Simulation summary

## Ta3Nb4Sn (P4/mmm)
DFT-r2SCAN results
Sn 5p orbital occupancy per atom: 2.9
Sn 5p-band center vs. EF (occupied states): -3.34 eV

## C8H9NO2 (P21/c)
r2SCAN+rVV10 results
Vzz(N): -9.97 ×10²¹ V/m²
EFG asymmetry parameter η at the N site: 0.86
magnitude of CQ(N): 4.93 MHz
highest nuclear quadrupole resonance frequency of nitrogen: 4.76 MHz

## SrPb2CdCl8 (P2/m)
r2SCAN shifted to the HSE06 gap + spin-orbit coupling results
direct absorption onset at α = 1 μm⁻¹: 4.02 eV
calculated E_onset − Eg: 0.25 eV
direct absorption onset at α = 10 μm⁻¹: 4.28 eV
direct-transition absorption coefficient α(589 nm): 0.00 per μm
limiting efficiency of a 0.5-micrometre-thick solar cell based on the direct absorption spectrum: 0.0 %

## NaTl2GdF6 (I4/m)
DFT-r2SCAN results
Tl 6s orbital occupancy per atom: 1.9
Tl 6s-band center vs. VBM (occupied states): -1.84 eV
Tl 6p orbital occupancy per atom: 0.4
Tl 6p-band center vs. VBM (occupied states): -2.41 eV
Gd 5d orbital occupancy per atom: 1.0
Gd 5d-band center vs. VBM (occupied states): -2.90 eV

## La13Mg2 (P-1)
DFT-r2SCAN results
ΔEf: 0.0 eV atom⁻¹

## SrMgAu2 (R-3m)
DFT-r2SCAN results
perceptual lightness L*: 81
redness (a*): 4
b* (CIELAB color): 1
chroma (C*ab): 5

## BaEuZnS3 (Cmcm)
r2SCAN+rVV10 results
Drude plasma frequency: 0.64 eV
r.m.s. Fermi speed: 1.42 ×10⁵ m/s
λ × ρ0: 249 ×10⁻¹⁶ Ω m²
smallest intraband plasma frequency: 0.33 eV
largest principal plasma frequency: 0.91 eV
best-axis ρλ: 116 ×10⁻¹⁶ Ω m²

## CoSiF6·6H2O (P-1)
r2SCAN+U+rVV10 results
Co 3d orbital occupancy per atom: 7.2
Co 3d-band center vs. VBM (occupied states): -1.91 eV
H 1s orbital occupancy per atom: 0.3
H 1s-band center vs. VBM (occupied states): -7.84 eV
Si 3p orbital occupancy per atom: 0.6
Si 3p-band center vs. VBM (occupied states): -6.60 eV

## BiFeSe (P21/c)
DFT-r2SCAN results
DOS(EF) (with SOC): 0.29 per eV per atom

## fluorite-type PbF2
DFT-HSE06 results
calculated energy band gap: 5.7 eV
measured: band gap 5.84 eV (298 K, reflectance)

## Na2BaSiO4 (I-42m)
DFT-r2SCAN results
average Bader volume per Na atom: 8.3 Å³
average Bader volume per Ba atom: 24.5 Å³
average Bader volume per Si atom: 2.9 Å³
average Bader volume per O atom: 17.1 Å³

## LiMn2(PO4)2 (P21)
r2SCAN+U results
maximum spin moment within an atomic sphere: 4.07 μB
energy of the lowest competing magnetic order relative to the lowest altermagnetic order: -14 meV per magnetic atom

## Mn2TaS6 (C2/m)
r2SCAN+rVV10 results
ΔEf: -0.9 eV atom⁻¹

## MgRhP (P-62m)
DFT-r2SCAN results
Rh 4d orbital occupancy per atom: 8.4
Rh 4d-band center vs. EF (occupied states): -3.30 eV
P 3p orbital occupancy per atom: 4.2
P 3p-band center vs. EF (occupied states): -4.56 eV

## KNa2PuBr6 (R3)
r2SCAN+U results
ΔEf: -1.9 eV atom⁻¹

## K4OI2 (I4/mmm)
r2SCAN+rVV10 results
electron mass m* in the basal (ab) plane: 0.35 m_e
effective mass of electrons along the crystallographic c axis: 0.40 m_e